Computed values

In the lab, GeI2 (P-3m1) shows a band gap of 2.59 eV (optical measurement). CdI2-type GeI₂ (P3̄m1, trigonal) (on the r2SCAN+rVV10 structure) was studied in DD-r²SCANH with spin-orbit coupling, where its computed band gap equals 2.7 eV.
Experiment gives As1 Se3 Tl3 (R3m) a band gap of 1.3 eV. Within HISS, rhombohedral As1 Se3 Tl3 (R3m, rhombohedral) (on the r2SCAN+rVV10 structure) is found to have a computed band gap of 1.1 eV.
When As2S3 (P21/c) is measured, the band gap is 2.6 eV (orpiment, approximate). orpiment (As₂S₃) (on the r2SCAN+rVV10 structure) was studied in HISS, where its computed band gap equals 3.1 eV.
When CdS (P63mc) is measured, the band gap is 2.42 eV. Within QSGW, wurtzite CdS (P63mc) (on the r2SCAN+rVV10 structure) is found to have a computed band gap of 3.1 eV.
Within B3LYP, calcite (CaCO₃) is found to have a computed band gap of 7.3 eV.
AuI (P42/ncm) was studied in DFT-LDA, where its computed band gap equals 0.9 eV.
As measured, Cs1 Er1 Te3 Zn1 (Cmcm) has a band gap of 2.12 eV (orthorhombic, approximate). orthorhombic Cs1 Er1 Te3 Zn1 (Cmcm, orthorhombic) (on the r2SCAN+rVV10 structure) was studied in G0W0@r²SCAN (remark: 4f levels left out), where its computed band gap equals 2.7 eV.
Experimentally, Bi1 I1 O4 (Pca21) has an optical gap of 3.2 eV (powder, indirect, hydrothermal 24 h, 30 nm crystallites, diffuse reflectance Tauc plot). orthorhombic Bi1 I1 O4 (Pca2₁, orthorhombic) (on the r2SCAN+rVV10 structure) was studied in LC-ωPBE, where its computed band gap equals 8.5 eV.
monoclinic B3 K1 O5 (P2₁/c, monoclinic) was studied in AM05, where its computed band gap equals 5.4 eV.
Experiment gives Ga1 Li1 O2 (Pna21) a band gap of 5.2 eV. orthorhombic Ga1 Li1 O2 (Pna2₁, orthorhombic) (on the r2SCAN structure) was studied in LC-ωPBE, where its computed band gap equals 10.6 eV.
Measurements on YTaO4 (P2/c) find an optical gap of 5.1 eV (at an unstated temperature, from absorption and luminescence, on a powder). Within r²SCAN+rVV10, M'-YTaO4 (P2/c) is found to have a computed band gap of 4.6 eV.
In experiments on Au1 Cl4 Rb1 (C2/c), the optical gap is 2.37 eV (layered ABX4 type, monoclinic, powder absorption spectroscopy). monoclinic Au1 Cl4 Rb1 (C2/c, monoclinic) was studied in B3LYP, where its computed band gap equals 3.5 eV.
In experiments on Ni1 O4 W1 (P2/c), the band gap is 3.0 eV (monoclinic wolframite, powder, 300 K, optical absorption). monoclinic Ni1 O4 W1 (P2/c, monoclinic) (on the r2SCAN+U structure) was studied in G0W0@r²SCAN with spin-orbit coupling, where its computed band gap equals 3.4 eV.
When ZnGeAs2 (I-42d) is measured, the band gap is 1.15 eV. chalcopyrite ZnGeAs₂ was studied in r²SCAN0, where its computed band gap equals 2.0 eV.
Experiment gives CuInSe2 (I-42d) a band gap of 1.04 eV (chalcopyrite, single crystal, 300 K, spectroscopic ellipsometry). Within PBEsol with ACBN0's U's, chalcopyrite CuInSe₂ (I4̄2d, tetragonal) (on the HSE06 structure) is found to have a computed band gap of 0.4 eV.
monoclinic F6 Gd1 K3 (P2₁/c, monoclinic) was studied in r²SCAN+D3, where its computed band gap equals 6.3 eV.
In experiments on Mg3 Sb2 (P-3m1), the band gap is 0.82 eV (hexagonal). Within RPBE, trigonal Mg3 Sb2 (P3̄m1, trigonal) is found to have a computed band gap of 0.1 eV.
As measured, TlGaSe2 (C2/c) has a band gap of 1.95 eV (monoclinic, indirect). monoclinic TlGaSe₂ (on the r2SCAN+rVV10 structure) was studied in G0W0@r²SCAN, plus r²SCAN's shift by spin-orbit coupling, where its computed band gap equals 2.0 eV.
In experiments on CaTa2O6 (phase not stated), the band gap is 4.0 eV. orthorhombic CaTa₂O₆ was studied in B3LYP, where its computed band gap equals 5.3 eV.
In experiments on ZnIn2Te4 (I-4), the band gap is 1.4 eV (indirect, photoconductivity). defect chalcopyrite ZnIn₂Te₄ (on the r2SCAN+rVV10 structure) was studied in hybrid DFT (HSE06), where its computed band gap equals 1.7 eV.
In the lab, WO3 (P21/c) shows a band gap of 2.7 eV (indirect). monoclinic WO3 (P21/c) (on the r2SCAN structure) was studied in r²SCANh, where its computed band gap equals 2.8 eV.
Measurements on NaCl (Fm-3m) find a band gap of 8.5 eV (NaCl type). rock-salt NaCl (on the r2SCAN structure) was studied in LC-ωPBE, where its computed band gap equals 12.0 eV.
As measured, Al3 O12 Sc2 Y3 (Ia-3d) has a band gap of 6.0 eV (garnet, 298 K). Within MS2, cubic Al3 O12 Sc2 Y3 (Ia3̄d, cubic) is found to have a computed band gap of 4.7 eV.
Experimentally, S3 Ta1 Tl1 (Pnma) has a band gap of 0.78 eV (chain structure of edge-sharing double octahedra, powder, optical measurement). orthorhombic S3 Ta1 Tl1 (Pnma, orthorhombic) (on the r2SCAN structure) was studied in GLLB-SC, where its computed band gap equals 1.1 eV.
As measured, B8 Cd12 Ge17 O58 (phase not stated) has a band gap of 4.27 eV (powder). tetragonal B8 Cd12 Ge17 O58 (P4̄, tetragonal) (on the r2SCAN structure) was studied in CAM-B3LYP, where its computed band gap equals 6.9 eV.
As measured, EuS (Fm-3m) has an optical gap of 1.64 eV (NaCl structure, 300 K, absorption edge, optical absorption). Within hybrid DFT (HSE06), rock-salt EuS is found to have a computed band gap of 0.8 eV.
As measured, CsInCl3 (I4/m) has an optical gap of 3.0 eV (charge-ordered distorted double perovskite, 300 K, optical absorbance). Within HSE06+D3, CsInCl3 (I4/m) is found to have a computed band gap of 2.7 eV.
La2O2Te (I4/mmm) (on the r2SCAN structure) was studied in DD-r²SCANH with spin-orbit coupling, where its computed band gap equals 3.1 eV.
Measurements on MnF2 (P42/mnm) find a band gap of 9.0 eV (rutile). Within PBE0, rutile MnF₂ (P4₂/mnm, tetragonal) (on the r2SCAN+U structure) is found to have a computed band gap of 5.6 eV.
Experimentally, PbCl2 (Pnma) has a band gap of 4.86 eV (orthorhombic, 5 K, from n=1 and n=2 excitons, assumed hydrogenic, exciton series). Within r²SCAN0, cotunnite (PbCl2) (Pnma) (on the r2SCAN+rVV10 structure) is found to have a computed band gap of 5.8 eV.
rhombohedral B1 K1 O2 (R3̄c, rhombohedral) was studied in PBE0, where its computed band gap equals 6.6 eV.
Within HISS, monoclinic As1 I1 Se1 (P2₁/c, monoclinic) (on the r2SCAN+rVV10 structure) is found to have a computed band gap of 2.3 eV.